DFT-HSE06 predicts that Gd3ScO (Pm-3m) (at 3 GPa) (remark: not the ground state) has a calculated E_gap of 0.0 eV.

DFT-r2SCAN gives AlN (aluminum nitride) (F-43m) (under uniaxial strain of -1% in the [110] direction) (remark: without LO-TO splitting) a highest phonon wavenumber at q = 0 (without LO–TO splitting) of 672 cm^-1. In experiments on AlN (F-43m), the highest zone-centre phonon is 646 cm⁻¹ (film, infrared spectroscopic ellipsometry).

r2SCAN+rVV10 gives NbNiP₂ (P6₃/mmc) (in the NiMoP₂ lattice) a density of electronic states g(E) within roughly 0.2 eV on either side of the Fermi level of 0.370 states/eV per atom.

DFT-r2SCAN predicts that SbGa₄PAs₄ (R3m) (under 2 GPa) has a lattice parameter along the a axis of 3.928 Å, a unit-cell parameter c of 52.68 Å, a theoretical density of 5.177 g cm⁻³, an average distance from each atom to its closest neighbor of 2.437 Å and an average distance from the Sb site to its 4 nearest neighbors of 2.813 Å.

DFT-r2SCAN gives PbAg₂SrCl₆ (R-3) (under 4.5 GPa) a static ε_r of 9.

DFT-r2SCAN gives ZnPt₂ScLa (I-4m2) (biaxially strained by -1.5% in the (001) plane) a minimum optical phonon frequency ω_min at the Γ point (imaginary modes negative) of 72.23 cm^-1.

Stillinger-Weber (force field) predicts that Zn₄SSe₂Te (Amm2) has an atomic volume of 24 A^3/atom.

HSE03 predicts that Au₃Ir (I4/mmm) has a calculated E_gap of 0.0 eV.

PET-OMAD-S (machine-learned potential) predicts that Zr₅NbC₆ (P-3m1) (in the NbTi₅C₆ lattice) has a minimum optical phonon frequency ω_min at the Γ point (imaginary modes negative) of 138.9 cm^-1.

MS-PBEl predicts that Si₂Ge₃C (Imm2) has a density of electronic states g(E) within roughly 0.2 eV on either side of the Fermi level of 0.022 states/eV per atom.

DFT-HSE06 gives MgPb3Sn2Te6 (C2/m) (at 2 GPa) a lattice parameter along the a axis of 19.39 Å, a cell parameter along the b axis of 4.441 Å, a unit-cell parameter c of 8.911 Å, a theoretical density of 7.349 g cm⁻³, an average distance from each atom to its closest neighbor of 3.076 Å and a minimum first-shell coordination distance d_min of Mg of 2.969 Å.

HSE06+D3(BJ) predicts that Hf₂S₃Se (P-3m1) has an E_f of -1.8 eV atom⁻¹.